Computed values

MgMnGeO<sub>4</sub> (Pnma, orthorhombic) was studied in PBE+U, where its E<sub>f</sub> equals -2.43 eV per atom.
Within LAK, RbLiPb<sub>2</sub>Cl<sub>6</sub> (P4/mmm, tetragonal) is found to have a calculated energy band gap of 1.85 eV.
MnFeNi<sub>2</sub> (P4/mmm, tetragonal) was studied in MACE-MPA-0 (machine-learned potential), where its Hill shear modulus equals 98.45 GPa, its Hill Young's modulus E<sub>H</sub> equals 246.4 GPa, its Hill-averaged Poisson ratio equals 0.252, its longitudinal sound velocity v<sub>l</sub> (polycrystalline) equals 6.019 km/s, its shear sound speed (polycrystalline) equals 3.468 km/s and its Debye characteristic temperature from elastic data equals 506.9 K.
Experimentally, C (diamond, Fd-3m) has a shear modulus of 534.3 GPa (Brillouin scattering), a Young's modulus of 1200 GPa (298 K), a Poisson's ratio of 0.068 (from Voigt-averaged single-crystal constants) and a Vickers hardness of 10000 kgf/mm². C (Ia-3) was studied in GGA-PBEsol, where its Hill shear modulus equals 533.0 GPa, its Hill Young's modulus E<sub>H</sub> equals 1114 GPa, its ΔE relative to R-3 equals -119.6 meV atom⁻¹, its Hill-averaged Poisson ratio equals 0.045 and its Vickers hardness H<sub>V</sub> from an empirical formula equals 80.49 GPa.
Within RPBE, Be<sub>2</sub>NiCdAl<sub>2</sub> (Pm, monoclinic) (at 12 GPa) is found to have an average DOS within approximately ±0.4 eV of the Fermi level of 0.356 states/eV per atom.
cubic lead titanate (input space group Pmmm, No. 47) was studied in RPBE (remark: doubtful: it includes the strain energy of another functional's geometry), where its ΔE relative to P4mm equals 37.96 meV atom⁻¹.
Within optB88-vdW, WSeTe (P-6m2, hexagonal) is found to have an E<sub>f</sub> of -0.24 eV per atom.
Co<sub>5</sub>Ni<sub>3</sub>Ge<sub>4</sub> (Pmm2, orthorhombic) was studied in vdW-DF, where its calculated energy band gap equals 0.00 eV.
Within PBE+D3(BJ), trigonal selenium (P3<sub>2</sub>21, trigonal) ((11-20) biaxial strain, ε = +1.2%) is found to have a strain perpendicular to the (11-20) plane of -1.162 %.
Within HSE03, In<sub>3</sub>SbSe<sub>3</sub>Te<sub>3</sub> (Pm, monoclinic) is found to have a calculated energy band gap of 0.00 eV.
Within GGA-PBEsol, ScInN<sub>2</sub> (P3m1, trigonal) is found to have an elastic tensor component C<sub>33</sub> of 158.6 GPa and an elastic tensor component C<sub>44</sub> of 48.46 GPa.
Sc3InN4 (P-43m) was studied in GGA-PBE, where its E<sub>f</sub> equals -1.20 eV per atom.
NiRu (P4/mmm, tetragonal) was studied in PET-OMat-S (machine-learned potential) (remark: without LO-TO splitting), where its highest Γ-point phonon frequency equals 231 1/cm.
Experiment gives SiO2 (P41212) a formation enthalpy of -908.3 kJ/mol, or -3.138 eV/atom (298 K). Within RPBE, α-cristobalite silica (remark: doubtful: it includes the strain energy of another functional's geometry) is found to have an E<sub>f</sub> of -2.70 eV per atom.
In the lab, LaTe (Fm-3m) shows a bulk modulus of 60.6 GPa. NaCl-type lanthanum monotelluride was studied in DFT-LDA, where its bulk modulus B equals 67 GPa.
Within GFN1-xTB (tight binding), GeBi2Te4 (R-3m) (-3% biaxial strain in the (0001) plane) is found to have a strain energy of 10.00 meV atom⁻¹ and an average in-plane normal stress (+ tensile, − compressive) of -1.919 GPa.
Within GGA-PBEsol, Sn3GeO4 (Cm) is found to have a calculated energy band gap of 0.37 eV.
Within GGA-PBE, MgCdTe<sub>2</sub> (P-4m2, tetragonal) (uniaxially strained by -1.2% along [001]) is found to have a calculated energy band gap of 1.54 eV.
Cu3Co (Fm-3m) was studied in GGA-PBEsol (remark: not the ground state), where its E<sub>f</sub> equals 0.22 eV per atom.
antiperovskite Ca3SnO (Pm-3m) (+1.5% uniaxial strain along [001]) was studied in DFT-LDA, where its frequency of the lowest Γ-point optical mode (negative values denote imaginary frequencies) equals 115.7 1/cm.
SiGe (Cm, monoclinic) ((001) biaxial strain, ε = -1.6%) was studied in GGA-PBE, where its atomic volume equals 21.5 Å³/atom.
Within GGA-PBEsol, Zr<sub>2</sub>Nb<sub>4</sub>C<sub>3</sub>N<sub>3</sub> (P3m1, trigonal) is found to have an average DOS within approximately ±0.4 eV of the Fermi level of 0.298 states/eV per atom.
In experiments on unstrained CsCl (Pm-3m), the band gap is 8.0 eV. Within GW (G0W0 from PBE), alpha-CsCl (Pm-3m) (+1.5% biaxial strain in the (110) plane, other dimensions held) is found to have a calculated energy band gap of 7.36 eV.
Within MACE-MPA-0 (machine-learned potential), Sn2GeSiO8 (I-4) is found to have a Hill shear modulus of 48.80 GPa, a Hill Young's modulus E<sub>H</sub> of 134.9 GPa, an elastic tensor component C<sub>11</sub> of 358.8 GPa, an elastic tensor component C<sub>12</sub> of 202.7 GPa, an elastic tensor component C<sub>13</sub> of 131.8 GPa and an elastic tensor component C<sub>33</sub> of 196.8 GPa.
Within r²SCAN, NbBi<sub>2</sub>O<sub>6</sub> (Pbca, orthorhombic) (at 20 GPa) is found to have a d<sub>max</sub> from Bi to its first coordination shell of 2.625 Å and a volume strain ε<sub>V</sub> of -15.62 %.
Within PET-OMAD-S (machine-learned potential), InGaAlN<sub>3</sub> (Imm2, orthorhombic) is found to have an atomic volume of 12.3 Å³/atom.
GeSi<sub>5</sub> (P3m1, trigonal) was studied in Tersoff (force field) (remark: without LO-TO splitting), where its highest Γ-point phonon frequency equals 525 1/cm.
A two-dimensional crystal of MoSeTe (ε<sub>biax</sub> = +3% in plane) was studied in HSE06@PBE (remark: doubtful), where its conduction band minimum below the vacuum level equals 4.10 eV.
ScAlO3 (R3c) was studied in RPBE, where its calculated minimum vertical band gap equals 4.873 eV.
Ge<sub>4</sub>S<sub>3</sub>Se (R-3m, rhombohedral) (at 1.5 GPa) was studied in GGA-PBEsol, where its atomic volume equals 19.9 Å³/atom.
Ta<sub>6</sub>Cr<sub>3</sub>Co<sub>3</sub>C<sub>2</sub> (Imm2, orthorhombic) was studied in GGA-PBE, where its a-axis lattice constant equals 8.038 Å, its b equals 8.072 Å and its c-axis lattice parameter equals 11.42 Å.
Within DFT-LDA, CaMn<sub>2</sub>SbBi (P3m1, trigonal) (uniaxially strained by -0.8% along [11-20]) (remark: doubtful) is found to have an average DOS within approximately ±0.2 eV of the Fermi level of 0.515 states/eV per atom.